{"compound": "AlGaNAs", "space_group": "No. 160", "system": "uniaxial [0001] strain of +1%", "method": "DFT-PBE", "atomic volume [A^3/atom]": 16.7}
{"compound": "MoNbS₃Se", "space_group": "No. 156", "method": "PBE+D3(BJ)", "atomic volume [A^3/atom]": 18.5}
{"compound": "MoGe2", "space_group": "Pnma", "system": "+1.5% biaxial strain in the (001) plane", "method": "DFT-PBEsol", "atomic volume [A^3/atom]": 15.8, "measured": "unstrained MoGe2 (Pnma): volume 15.65 Å³/atom (diffraction)"}
{"compound": "NbTaCN", "space_group": "No. 156", "method": "optB86b-vdW", "atomic volume [A^3/atom]": 13.5}